{"formula": "MgGa₂SiN₄", "sg": "I4̄2m", "case": "3 GPa", "xc": "DD-r2SCANH", "calculated band gap [eV]": 5.09}
{"formula": "CuGaZn", "sg": "P4/nmm", "xc": "HSE", "calculated band gap [eV]": 0.00}
{"formula": "Ca6PtAg", "sg": "Amm2", "case": "+2.25% uniaxial strain along [010], other dimensions held", "xc": "GGA-PBEsol", "calculated band gap [eV]": 0.00}
{"formula": "rock-salt lead(II) selenide", "sg": "Fm3̄m", "case": "-0.5% isotropic strain within the (110) plane", "xc": "DD-r2SCANH+SOC", "remark": "doubtful: the gap is so narrow that the bands may be crossed or inverted", "calculated band gap [eV]": 0.09, "expt.": "unstrained PbSe (cubic, Fm-3m): band gap 0.28 eV (298 K)"}
{"formula": "Zn₃SnS₂Se₂", "sg": "Cmmm", "xc": "HSE", "calculated band gap [eV]": 0.00}
{"formula": "Mo₃IrAgAl₃", "sg": "P3m1", "xc": "HSE", "calculated band gap [eV]": 0.00}
{"formula": "ScHf₄Ti", "sg": "Amm2", "case": "+2.4% (100) biaxial strain, out-of-plane dimension fixed", "xc": "optB86b-vdW", "calculated band gap [eV]": 0.00}
{"formula": "MnPtF₆", "sg": "R3̄", "xc": "HSE", "calculated band gap [eV]": 3.77}
{"formula": "KNO2", "sg": "Imm2", "xc": "HSE", "calculated band gap [eV]": 4.52}
{"formula": "Ti₂ZrMoN₄", "sg": "P6̄m2", "xc": "HSE", "calculated band gap [eV]": 0.00}
{"formula": "Cs2H2S", "sg": "I4/mmm", "xc": "HSE", "calculated band gap [eV]": 3.45}
{"formula": "ordered Mg₀.₅Hg₀.₅S", "sg": "Cm", "xc": "TASK", "calculated band gap [eV]": 2.67}
{"formula": "Pb₃Cd₂S₃Te₂", "sg": "R3m", "xc": "HSE", "calculated band gap [eV]": 1.09}
{"formula": "MnFeAuAl₃", "sg": "I4/mmm", "xc": "PBEsol+SOC", "calculated band gap [eV]": 0.00}
{"formula": "chalcopyrite ZnSnP2", "sg": "I-42d", "case": "+0.8% biaxial strain in the (100) plane", "xc": "HSE", "calculated band gap [eV]": 1.57, "expt.": "unstrained ZnSnP2 (I-42d): band gap 1.66 eV"}
{"formula": "InGa3P4", "sg": "Pm", "case": "at 6 GPa", "xc": "PBE0", "calculated band gap [eV]": 2.69}
{"formula": "ordered Cd₀.₄Hg₀.₆Te", "sg": "R3m", "case": "-3% isotropic strain within the (0001) plane", "xc": "HISS", "calculated band gap [eV]": 0.76}
{"formula": "TaNb₅Cd₃Ag", "sg": "Amm2", "xc": "LDA", "calculated band gap [eV]": 0.00}
{"formula": "Sb₂Sc₂Se₃STe₂", "sg": "Cm", "xc": "PBE0", "calculated band gap [eV]": 1.84}
{"formula": "HfRuNiAl", "sg": "F4̄3m", "xc": "LDA", "calculated band gap [eV]": 0.00}
{"formula": "IrInO₄", "sg": "I4₁md", "xc": "r²SCAN", "calculated band gap [eV]": 0.00}
{"formula": "ordered Ga₀.₇₅Al₀.₂₅N", "sg": "P3m1", "case": "+1.2% isotropic strain within the (0001) plane", "xc": "DD-r2SCANH", "calculated band gap [eV]": 4.01, "expt.": "Ga0.75Al0.25N (alloy, amorphous): optical gap 4.1 eV (film, from transmission cutoff near 300 nm, UV-visible transmission)"}
{"formula": "stannite Cu2CdGeSe4", "sg": "I-42m", "xc": "HSE", "calculated band gap [eV]": 0.87, "expt.": "band gap 1.29 eV (300 K)"}
{"formula": "Sc₂Al₂GeO₈", "sg": "C2/m", "xc": "HSE", "calculated band gap [eV]": 5.37}